DFT results

Experimentally, Al2Cu (I4/mcm) has a band gap of 0 eV (Al2Cu type, a metal, no gap). hybrid DFT (HSE06) predicts that C16 Al₂Cu has a computed bandgap energy of 0.0 eV.
DFT (r2SCAN) gives Ga₂B₅As₂Sb₅ (R3m, No. 160) a ρ_calc of 5.765 g/cm3, an average nearest-neighbour interatomic distance of 2.275 Å, a lattice parameter a of 3.779 Å, a c-axis length of 66.53 Å and a ⟨dNN⟩ (B site, 4-fold coordination) of 2.277 Å.
PET-OMat-S (machine-learned potential) gives Mg₄GeTeSe₄ (I4/m, No. 87) a frequency of the lowest Γ-point optical mode (negative values denote imaginary frequencies) of 46.97 cm-1.
DFT (PBEsol) predicts that BiSbTe (Pnma, No. 62) (lattice fixed to that of BiAsTe) has a N(E) within ~0.4 eV of EF of 0.262 states/eV per atom, a modulus of rigidity (Hill average) of 28.11 GPa, an isotropic Young's modulus in the Voigt–Reuss–Hill (VRH) scheme of 73.73 GPa, a Poisson's ratio νH in the Hill approximation of 0.311, a polycrystalline longitudinal sound velocity of 3.389 km s⁻¹ and a S-wave velocity of the polycrystalline material of 1.773 km s⁻¹.
HSEsol predicts that AgZnGaSe₃ (Cm, No. 8) (under uniaxial strain of +1.5% in the [010] direction) has a computed lowest direct band-gap energy E_dir of 0.986 eV.
DFT (PBEsol) gives In2BiS (P4/mmm) an elastic Debye temperature θD of 203.7 K.
DFT (LDA) predicts that URuGa₅ (P4/mmm, No. 123) (remark: not the ground state) has a net spin moment of 0.1 μB per atom.
hybrid DFT (HSE06) gives LaAlS₃ (R3̄c, No. 167) (under uniaxial strain of -3% in the [11̄00] direction) a lattice parameter a of 6.626 Å, a c-axis length of 15.62 Å, a ρ_calc of 4.293 g/cm3, an average nearest-neighbour interatomic distance of 2.458 Å, a minimum distance from S to its nearest neighbors of 2.364 Å and a longest S bond length in the first coordination shell of 2.457 Å.
Measurements on unstrained InSe (rhombohedral, R3m) find a smallest direct gap of 1.35 eV. rSCAN gives InSe (C2/m) (-2% uniaxial strain along [100]) (remark: doubtful: the k-points may have missed a band edge, or a crossing of bands) a computed lowest direct band-gap energy E_dir of 1.733 eV.
Measurements on NbCo2Al (Fm-3m) find a saturation moment per atom of 0.338 μB (at 4.2 or 5 K). DFT (PBEsol) gives Heusler NbCo2Al (Fm-3m) (remark: doubtful: the smearing may have much effect on the result) a net spin moment of 0.5 μB per atom.
HISS gives C₃₀H₂₀ (P1̄, No. 2) (remark: doubtful) a CBM effective mass of 4.94 m₀.
DFT (PBEsol) gives Fe2CoNi4 (Imm2) a N(E) within ~0.2 eV of EF of 0.963 states/eV per atom, a DOS spin polarization near EF of -63.75 % and a largest local spin magnetic moment μ_spin of 2.632 μB.
hybrid DFT (HSE06) gives Co8BC3 (C2/m) (spins ferromagnetic) (remark: doubtful) a net spin moment of 0.6 μB per atom.
DFT (PBEsol) predicts that Cu₂NiAl₂B₂ (Cmmm, No. 65) has an average volume per atom of 11 Å³ per atom.
DD-RSH-CAM predicts that ordered BeS₀.₅Se₀.₅ (I4̄2d, No. 122) (-2% (100) biaxial strain) has a computed bandgap energy of 3.9 eV.
r2SCAN+D3(BJ) predicts that SnPt₃Se₈ (C2/m, No. 12) (+1.12% [010]/[100] shear strain) has a computed bandgap energy of 0.3 eV.
hybrid DFT (HSE06) gives BaSnO₃ (R3̄, No. 148) (at 10 gigapascals) a (V − V0)/V0 of -8.186 %.
hybrid DFT (HSE06) predicts that Ti₂SiCrC₄ (P3m1, No. 156) has a frequency of the lowest Γ-point optical mode (negative values denote imaginary frequencies) of 98.58 cm-1.
DFT (LDA) predicts that AuCl₃ (P2₁/c, No. 14) (at 8 gigapascals) (remark: doubtful) has a mh* (harmonic average over directions) of 1.904 m₀.
DFT (r2SCAN) gives Sc4CdCu2Zn (R-3m) an average volume per atom of 19 Å³ per atom.
hybrid DFT (HSE06) predicts that ordered W₀.₇₅Mo₀.₂₅O₃ (I4mm, No. 107) (under uniaxial strain of -1.2% in the [100] direction) has a computed bandgap energy of 1.5 eV.
DFT (r2SCAN) predicts that chalcopyrite AgAlSe₂ has a CBM effective mass of 0.16 m₀.
hybrid DFT (HSE06) gives Hf₂InTe₄ (P2/m, No. 10) (under uniaxial strain of +2% in the [010] direction) a computed bandgap energy of 0.0 eV.
When C18H10Cl2 (P-1) is measured, a = 3.861, b = 8.664, c = 19.686 Å (single crystal, 293 K, single-crystal X-ray diffraction, on the paper's own axes). HSE06+D3 predicts that C₁₈H₁₀Cl₂ (P1̄, No. 2) (at 3 gigapascals) has a lattice parameter a of 3.555 Å, a unit cell dimension b of 8.239 Å, a c-axis length of 18.95 Å, a ρ_calc of 1.798 g/cm3, an average nearest-neighbour interatomic distance of 1.204 Å and a minimum distance from Cl to its nearest neighbors of 1.707 Å.
hybrid DFT (HSE06) predicts that KAu₂P (I4̄2d, No. 122) (remark: doubtful) has an average volume per atom of 32 Å³ per atom.
optPBE-vdW predicts that SrSnZnSb₂ (Cmc2₁, No. 36) has a heat of formation of -0.4 eV/atom.
PET-OMat-S (machine-learned potential) gives NbMo2SiN2 (P4mm) (remark: without LO-TO splitting) a maximum zone-center phonon frequency (no LO-TO splitting) of 561 cm-1.
GW (G0W0 from r2SCAN) predicts that Cs₂Rb₂KCuSb₂ (R3̄m, No. 166) (+1% (101̄0) biaxial strain) has a computed lowest direct band-gap energy E_dir of 1.640 eV.
AM05 predicts that RbICl₆ (R3̄m, No. 166) has a computed lowest direct band-gap energy E_dir of 1.790 eV.
vdW-DF-cx predicts that Bi2Sn3Sb6 (R3m) has a computed bandgap energy of 0.0 eV.
PET-MAD-S 1.6 (machine-learned potential) gives Hf7AlN2 (Fm-3m) a polycrystalline longitudinal sound velocity of 4.456 km s⁻¹, a S-wave velocity of the polycrystalline material of 2.548 km s⁻¹ and an elastic Debye temperature θD of 324.4 K.
hybrid DFT (HSE06) gives CePd₂Al₃In₅ (Cm, No. 8) (-1.5% (100) biaxial strain) a N(E) within ~0.4 eV of EF of 0.215 states/eV per atom, a DOS spin polarization near EF of -0.28 % and a largest local spin magnetic moment μ_spin of 1.004 μB.